Calculated properties

| Formula | Symmetry | System | Method | Remark | Result | experiment |
|---|---|---|---|---|---|---|
| 3R-CuScO2 | - | Rh-for-Sc substitution (Rh_Sc), sublattice concentration 1/7 | PET-OMAD-S (machine-learned potential) | - | ΔE_sub 7.4 eV | - |
| Mg3Ru | I4/mmm | neutral Ru-on-Mg antisite (site 2 of 3), 32-atom cell, Ru-rich | PET-OMAD-S (machine-learned potential) | doubtful: the cell isn't fully relaxed | defect formation enthalpy ΔH_f 0.9 eV | - |
| In2Ag2MgSr(11-20) | P-3m1, No. 164 | d_slab = 9.4 Å | PET-OMat-S (machine-learned potential) | - | surface energy 0.6 J m-2 | - |
| Bi4Ni4Zr2Hf | Fmm2, No. 42 | neutral Bi-site vacancy (V_Bi) (8-fold site), 33-atom host supercell | HISS | doubtful | computed largest E_g near the Fermi energy 0.290 eV | - |
| Pb2SnSeTe2 | P3m1 | neutral Se-on-Sn antisite, 24-atom cell, from the pure elements | PET-OMat-S (machine-learned potential) | - | defect formation enthalpy ΔH_f 1.7 eV | - |
| GaZnMn4C2 | P-6m2, No. 187 | - | PET-OMat-S (machine-learned potential) | - | bulk modulus B 154 GPa | - |
| Zr5Se4(001) | I4/m, No. 87 | d_slab = 5.4 Å | DFT (r2SCAN) | - | computed E_g 0.0 eV | - |
| Co2MgCa2 | C2/m, No. 12 | - | DFT (r2SCAN) | doubtful: it relaxed to a cell whose proportions differ from the given one's by over 8% | isotropic aggregate V_P 4.914 km s⁻¹; speed of sound (shear waves, polycrystal) 2.818 km s⁻¹; θ_D from the mean sound velocity 333.7 K | - |
| GaInPSb | P3m1, No. 156 | Si-for-P substitution (Si_P), x_Si = 11.1% | DFT-LDA | - | DOS within ~0.4 eV of E_F 0.149 states/eV per atom | - |
| rhombohedral perovskite AlPrO3(11-20) | - | d_slab = 5.3 Å | hybrid DFT (HSE06) | - | magnetic moment 0.4 μB per atom | - |
| HgTm(110) | Pm-3m, No. 221 | d_slab = 7.8 Å | DFT (PBEsol) | - | magnetic moment 0.6 μB per atom | - |
| CaAlSiN3 | P21 | (100) surface, 14.7 Å film | DFT-LDA | - | CBM depth below vacuum 1.3 eV | - |
| SnWS3Se | Imm2, No. 44 | - | DFT (r2SCAN) | - | lattice parameter a 6.958 angstrom; lattice constant b 7.609 angstrom; c 10.60 angstrom; density ρ 5.655 g cm⁻³; avg. NN distance r_NN 2.439 angstrom; shortest interatomic distance 2.304 angstrom | - |
| GaAlHf8Ge2B4 | Imm2, No. 44 | - | DFT (r2SCAN) | - | formation energy from the elements -0.5 eV atom⁻¹ | - |
| Ti6CN2(001) | P4_2/mnm, No. 136 | d_slab = 13.7 Å | DFT (PBEsol) | - | DOS within ~0.2 eV of E_F 0.756 states/eV per atom | - |
| Ni3Pt4Ta2(001) | C2/m, No. 12 | d_slab = 22.6 Å | DFT (PBEsol) | - | surface energy 2.7 J m-2 | - |
| Ni3PdCo(010) | Cm, No. 8 | d_slab = 6.4 Å | DFT (PBEsol) | - | computed E_g 0.0 eV | - |
| GeSiC | Cm, No. 8 | P-for-C substitution (P_C) (site 1 of 2), sublattice concentration 1/12 | optPBE-vdW | - | DOS within ~0.4 eV of E_F 0.131 states/eV per atom | - |
| W3TaSi8(001) | C2/m, No. 12 | d_slab = 7.9 Å | DFT (r2SCAN) | - | DOS within ~0.2 eV of E_F 0.422 states/eV per atom | - |
| NbC | P6_3/mmc, No. 194 | neutral Nb-site vacancy (V_Nb) (site 1 of 2), 48-atom host supercell | DFT (r2SCAN) | - | mean radial displacement of the defect's first coordination shell (positive outward) 0.036 angstrom; largest displacement magnitude among host-lattice atoms 0.081 angstrom | - |
| SnSi3Ge2C2 | Pm, No. 6 | - | hybrid DFT (HSE06) | - | computed E_g 0.0 eV | - |
| Cu4MnNiGe2S8 | Amm2 | - | MACE-MPA-0 (machine-learned potential) | - | volume 19 Å^3/atom | - |
| Pd6FeW | P4/mmm, No. 123 | - | DFT (PBEsol) | - | DOS within ~0.4 eV of E_F 0.926 states/eV per atom; spin polarization near E_F -48.55 %; largest local magnetic moment (spin contribution) 3.339 μB | - |
| Sn4CuCo | P4/mmm, No. 123 | Ni-for-Cu substitution (Ni_Cu), sublattice concentration 1/4 | r²SCAN+rVV10 | - | ΔE_sub -0.8 eV | - |
| orthorhombic TiBaO3 | - | Ru-for-Ti substitution (Ru_Ti), sublattice concentration 1/6 | PBEsol+SOC | - | total magnetization of the cell 1.987 μB; largest local magnetic moment (spin contribution) 1.285 μB; largest orbital moment magnitude on any atom 0.016 μB | - |
| Cu6Co | R-3m, No. 166 | Ag-for-Cu substitution (Ag_Cu) (site 1 of 3), x_Ag = 16.7% | AM05 | - | DOS within ~0.4 eV of E_F 0.523 states/eV per atom; spin polarization near E_F -40.95 %; total magnetization of the cell 1.551 μB; largest local magnetic moment (spin contribution) 1.556 μB | - |
| In2AgNi2(11-20) | P-3m1, No. 164 | d_slab = 8.6 Å | DFT (r2SCAN) | - | avg. NN distance r_NN 2.569 angstrom; vertical distance between the film's topmost and bottommost nuclei 6.862 angstrom; shortest interatomic distance 2.512 angstrom | - |
| Hf4In2ScN7 | C2/m, No. 12 | neutral N-site vacancy (V_N) (next to 6 Hf), 28-atom host supercell | hybrid DFT (HSE06) | - | DOS within ~0.4 eV of E_F 0.203 states/eV per atom | - |
| AgCu8 | R-3 | (10-11) surface, 7.6 Å film | hybrid DFT (HSE06) | doubtful: it includes the strain energy of another functional's geometry | surface energy 1.5 J m-2 | - |
| Bi2BaO6 | Fddd, No. 70 | - | r²SCAN+rVV10+SOC | - | computed largest E_g near the Fermi energy 1.607 eV; computed HOMO-LUMO gap 1.607 eV | Bi2BaO6 (P-31m): band gap = 2.6 eV (powder, 295 K, diffuse reflectance) |
| CsTe2O6 | Fd-3m, No. 227 | neutral Te self-interstitial (Te_i), 36-atom host supercell | DFT (PBEsol) | - | DOS within ~0.4 eV of E_F 0.006 states/eV per atom | - |
| Al2VTi3N2(11-20) | P3m1, No. 156 | d_slab = 5.9 Å | r²SCAN+D3(BJ) | - | computed E_g 0.0 eV | - |